We ran PBEsol on orthorhombic TaCuS₃ (Pnma) (-0.75% axial strain in the [001] direction) and found that its calculated energy gap is 0.3 eV. In the lab, TaCuS3 (Pnma) shows an optical gap of 1.0 eV (roughly, at an unstated temperature, by diffuse reflectance, on a powder).
When monoclinic Sn₃Zn₂O₈ (C2/m) is calculated with PBE+D3(BJ), the cell volume per atom is 13 Å^3/atom.
When monoclinic magnesium hafnate (C2/m) is calculated with MACE-MPA-0 (machine-learned potential), the lowest ω_opt(Γ) (< 0 if imaginary) is 68.52 cm⁻¹.
When orthorhombic ordered Na₀.₅Li₀.₅Si (Imm2) is calculated with MACE-MPA-0 (machine-learned potential) (remark: doubtful: it relaxed to a cell whose proportions differ from the given one's by over 8%), the cell volume per atom is 24 Å^3/atom.
When a freestanding sheet of Hf₂N₂ClBr is calculated with r²SCAN, the calculated direct gap E_g,dir is 2.808 eV.
We ran PBEsol on orthorhombic Ni₂PtMn (Pmmm) (remark: not the ground state; doubtful) and found that its degree of spin polarisation around E_F is 17.14 %.
When hexagonal BaVSe3 (P63/mmc) (+3% biaxial strain in the (0001) plane) is calculated with MACE-MPA-0 (machine-learned potential), the cell volume per atom is 26 Å^3/atom. Measurements on unstrained BaVSe3 (P63/mmc) find a volume of 24.87 Å³/atom (diffraction).
When hexagonal ordered Sn₁.₅Ge₀.₅C (P6₃mc) (+3% equibiaxial strain in (11-20)) is calculated with PBEsol, the cell volume per atom is 20 Å^3/atom.
When trigonal Al₃As₂Sb (P3m1) (+0.5% equibiaxial strain in (0001)) is calculated with r²SCAN+D3(BJ), the electron effective mass is 0.21 mₑ.
When hexagonal Hf₃C₂ (P6₃/mmc) is calculated with AM05 (remark: doubtful), the N(E) within ~0.2 eV of E_F is 0.220 states/eV per atom.
When beta-AgLi (Pm-3m) (-1% axial strain in the [110] direction) is calculated with PBEsol, the density is 6.360 g/cc, the average nearest-neighbor distance is 2.685 Å, the smallest first-neighbour distance of silver is 2.685 Å, the longest Ag–neighbour distance in the first coordination sphere is 2.696 Å and the ⟨ε_⊥⟩ is 0.366 %. Experiment gives unstrained AgLi (CsCl type, Pm-3m) a density of 5.99 g/cm³.
We ran PBEsol on Li2MnF6 (P-3m1) (+1% biaxial strain in the (0001) plane) and found that its cell volume per atom is 10 Å^3/atom. Experimentally, unstrained Li2MnF6 (P-3m1) has a volume of 10.44 Å³/atom (diffraction).
We ran HSE06 on tetragonal Cd₄YSbO₄ (P4/mmm) (fixed YCd₄AsO₄ cell) and found that its calculated direct gap E_g,dir is 0.979 eV.
When cubic CuCo (Pm-3m) is calculated with PBEsol, the N(E) within ~0.2 eV of E_F is 0.848 states/eV per atom, the average band velocity magnitude at E_F is 3.171 10⁵ m/s, the degree of spin polarisation around E_F is -71.95 %, the largest local magnetic moment (spin contribution) is 1.407 Bohr magnetons and the total energy with respect to the P2/m structure is 130.7 meV/atom.
When rhombohedral Al₂In₅N₅Sb₂ (R3m) is calculated with PET-OMat-S (machine-learned potential), the cell volume per atom is 19 Å^3/atom.
When t-selenium is calculated with r²SCAN+D3(BJ) (remark: doubtful), the length of lattice vector a is 4.316 Å. In experiments on it, a = 4.364, c = 4.959 Å (gray, hexagonal).
When TaW3S4Se4 (P3m1) (+1.2% shear strain between [1-100] and [11-20]) is calculated with PBE+D3(BJ), the calculated energy gap is 0.0 eV.
We ran PBEsol on FeSbI (Pmn21) and found that its cell volume per atom is 21 Å^3/atom.
When orthorhombic ordered W₀.₂₅Mo₀.₇₅S₂ (Pmm2) is calculated with r²SCAN+rVV10 (remark: doubtful: it includes the strain energy of another functional's geometry), the enthalpy of formation is -1.0 eV/atom.
When Zn2SiO4 (I-42d) (+1.5% biaxial strain in the (001) plane, other dimensions held) is calculated with PBEsol, the calculated direct gap E_g,dir is 2.679 eV. When unstrained Zn2SiO4 (willemite, R-3) is measured, the band gap is 5.4 eV.
When trigonal HfTiCN (P3m1) is calculated with PET-OMat-S (machine-learned potential), the lowest ω_opt(Γ) (< 0 if imaginary) is 129.5 cm⁻¹.
We ran WC on Na3ScF6 (Fm-3m) and found that its electron effective mass is 0.60 mₑ.
We ran PBE on cubic TiCo (Pm-3m) and found that its enthalpy of formation is -0.4 eV/atom. When it is measured, the formation enthalpy is -82.6 kJ/mol (298 K, direct synthesis calorimetry).
We ran PET-MAD-S 1.6 (machine-learned potential) on In4GaAlP6 (Cm) (remark: without LO-TO splitting) and found that its highest optical phonon frequency at Γ is 405 cm⁻¹.
We ran r²SCANh on benitoite (TiBaSi₃O₉) (+1% equibiaxial strain in (10-10)) and found that its calculated direct gap E_g,dir is 4.613 eV.
We ran PBEsol on CsCl-type RuTi (under 4.5 GPa pressure) and found that its length of lattice vector a is 3.026 Å, its density is 8.928 g/cc, its average nearest-neighbor distance is 2.620 Å, its smallest first-neighbour distance of ruthenium is 2.620 Å, its longest Ru–neighbour distance in the first coordination sphere is 2.620 Å and its volume strain ε_V is -1.839 %. In experiments on RuTi (Pm-3m) at ambient pressure, a = 3.07 Å (diffraction).
We ran PBE on Ti2Si2N4SO (Cm) (-0.5% biaxial strain in the (001) plane) and found that its longest Ti–neighbour distance in the first coordination sphere is 2.259 Å and its ε_⊥ (normal to the (001) plane) is 0.105 %.
We ran MACE-MPA-0 (machine-learned potential) on RuCo2PtSi8 (P2/m) and found that its lowest ω_opt(Γ) (< 0 if imaginary) is 46.95 cm⁻¹.
When Ruddlesden-Popper strontium orthostannate (I4/mmm) (+2% equibiaxial strain in (100)) is calculated with B3LYP, the calculated energy gap is 4.6 eV. When unstrained Sr2SnO4 (Cmce) is measured, the optical gap is 4.6 eV (roughly, at an unstated temperature, by optical absorption).
We ran LDA on a sheet of PtSSe and found that its ionization potential is 6.1 eV.
When monoclinic cuprous chromite (C2/m) (+0.5% equibiaxial strain in (001)) is calculated with HSE06, the calculated energy gap is 3.2 eV. Experiment gives unstrained CuCrO2 (R-3m) a band gap of 3.2 eV.
We ran PBEsol on orthorhombic RuNb (Cmmm) and found that its cell volume per atom is 15 Å^3/atom. Experiment gives RuNb (P4/mmm) a volume of 15.21 Å³/atom (diffraction).